First-principles data

Compound, Space group, Case, Theory, Remark, Result, experiment
ordered Bi2S0.5Se2.5, -, free-standing 2D crystal, PBEsol, doubtful, electron affinity 5.07 eV, -
Sr2RuNbO6, P4/mmm, -1% uniaxial strain along [001], PBEsol, -, calculated band gap 0.00 eV, -
monoclinic WZr2HfC4, "Cm, monoclinic", -0.5% [001] uniaxial strain, PET-OMAD-S (machine-learned potential), -, volume 11.8 Å³/atom, -
monoclinic PtZrS4, "P2/m, monoclinic", -, r2SCAN, -, hole mass (harmonic mean over directions) 0.535 m_e, -
trigonal HgCdSTe, "P3m1, trigonal", -, Stillinger-Weber (force field), -, shear modulus (Hill average) 20.67 GPa; Young's modulus (Hill average) 54.63 GPa; elastic constant C11 78.80 GPa; elastic constant C12 39.48 GPa; elastic constant C13 34.36 GPa; elastic constant C33 85.63 GPa, -
tetragonal YCaPS, "P4/mmm, tetragonal", (100)-plane biaxial strain: -2.4%, PBE, -, calculated band gap 0.00 eV, -
WZ GaAs, -, -, WC, without LO-TO splitting, highest zone-center phonon frequency 268 cm-1, "GaAs (P63mc): highest zone-centre phonon 267 cm⁻¹ (nanostructure, Raman scattering at room temperature)"
hexagonal Zn2MgO3, "P6_3mc, hexagonal", -, r2SCAN, -, volume 11.8 Å³/atom, -
monoclinic AlInO3, "Cc, monoclinic", "[010] axis strained by +3%, remaining dimensions unchanged", PBE, -, mean electron effective mass 0.38 m_e, -
trigonal MoW2VS8, "P3m1, trigonal", P = 1.5 GPa, PBE, -, density of states within about 0.4 eV of the Fermi level 0.157 states/eV per atom; spin polarisation near the Fermi level -21.01 %; largest spin moment on one atom 0.799 μB, -
Ga4TeSe3, P-3m1, P-3m1 order with 17% unlike pairs, PBE+D3(BJ), -, hole mass (harmonic mean over directions) 0.150 m_e; energy relative to the P3m1 order 0.179 meV/atom, -
monoclinic NiMnFe2B4, "Pm, monoclinic", -, MACE-MPA-0 (machine-learned potential), -, lowest optical phonon at the zone centre (negative if imaginary) 143.9 cm⁻¹, -
rhombohedral MnGeO3, "R3c, rhombohedral", P = 10 GPa, HSEsol, not the ground state, net magnetic moment 1.00 μB/atom, -
B1 RbBr, -, (110)-plane biaxial strain: +3%, PBE0@PBE, -, calculated smallest direct gap 5.921 eV, unstrained RbBr (Fm-3m): optical gap 6.6 eV (lowest absorption peak)
MgCd2ZnS4, R3m, -, LDA, -, formation energy -0.91 eV/atom, -
trigonal ordered ZrS1.5Se0.5, "P3m1, trigonal", -, LDA, -, formation energy -1.71 eV/atom, -